HSE06 run on BaInP [No. 156] finished: computed smallest direct gap = 0.817 eV
SCAN+rVV10 run on Fr2CuAgTiS4 [No. 21] finished: volume = 26.6 Å³ per atom
GGA-PBEsol run on GaNbO4 [No. 12], biaxial ε∥ = +4.5%, (010) plane finished: volume = 13.1 Å³ per atom; vs measured: unstrained GaNbO4 (C2): volume = 12.59 Å³/atom (diffraction)
r2SCAN+D3(BJ)-ATM run on BiInSb2S6 [No. 160] finished: volume = 24.4 Å³ per atom